Calculated properties

- orthorhombic ordered GaAs$_{0.4}$Sb$_{0.6}$ (Imm2), (1 0 0)-oriented surface, 6.3 Å film: DFT (PBEsol) (remark: doubtful: the gap is so narrow that the bands may be crossed or inverted) theoretical E$_{g}$ (direct) 0.284 eV
- zinc-blende InP (F$\bar{4}$3m): HSEsol theoretical E$_{g}$ (direct) 1.392 eV; vs experimental value: band gap 1.34 eV (cubic, 293 K)
- cubic Au1 Rb1 (Pm$\bar{3}$m): TPSS theoretical E$_{g}$ (direct) 1.864 eV
- monoclinic Al1 O4 Ta1 (C2/m), (0 0 1)-oriented surface, 6.2 Å film: PBE0@PBE theoretical E$_{g}$ (direct) 6.912 eV
- monoclinic ordered InTe$_{0.5}$Se$_{0.5}$ (Cm), two-dimensional crystal, 1 layer: r2SCAN+D3(BJ) theoretical E$_{g}$ (direct) 1.917 eV
- M'-LuTaO$_{4}$ (P2/c), (0 1 0)-oriented surface, 16.2 Å film: DFT (PBE) theoretical E$_{g}$ (direct) 4.250 eV
- orthorhombic H4 O3 Sr1 (Pmc2$_{1}$), two-dimensional crystal, 2 layers: HSE06@PBE theoretical E$_{g}$ (direct) 5.873 eV
- CaCu2ZrSn2 (R3m), (11-20) surface, 4.5 Å film: DFT (PBE) theoretical E$_{g}$ (direct) 0.396 eV
- Ga2 O3, (100)-cut slab, about 12 Å thick, with In for the outermost Ga: RPBE+D3 theoretical E$_{g}$ (direct) 2.103 eV
- Si2CGe (P3m1), (11-20) surface, 8.7 Å film: RPBE theoretical E$_{g}$ (direct) 0.279 eV
- trigonal Ca2 S3 Se1 Zn2 (P3m1), (11$\bar{2}$0)-oriented surface, 4.2 Å film: HSE06@PBE theoretical E$_{g}$ (direct) 3.747 eV
- tetragonal ordered Ge$_{0.5}$Si$_{0.5}$O$_{2}$ (P$\bar{4}$2$_{1}$m), (1 0 0)-oriented surface, 8.5 Å film: r2SCAN meta-GGA theoretical E$_{g}$ (direct) 3.831 eV
- monoclinic ordered Sb$_{2}$Se$_{0.5}$S$_{2.5}$ (Cm): PBE0@PBE theoretical E$_{g}$ (direct) 0.756 eV
- WMoTe4 (C2/m), sheet, 1 layer: HSE06@PBE theoretical E$_{g}$ (direct) 1.675 eV
- orthorhombic O5 Ta2 (Cmmm), (0 1 0)-oriented surface, 13.1 Å film: HSE06@PBE theoretical E$_{g}$ (direct) 3.860 eV; vs experimental value: bulk O5 Ta2 (Amm2): band gap 4.0 eV (powder, diffuse reflectance)
- tetragonal ordered Hf$_{0.5}$Ti$_{0.5}$O$_{2}$ (I$\bar{4}$m2), (1 0 0)-oriented surface, 3.9 Å film: HSEsol theoretical E$_{g}$ (direct) 5.659 eV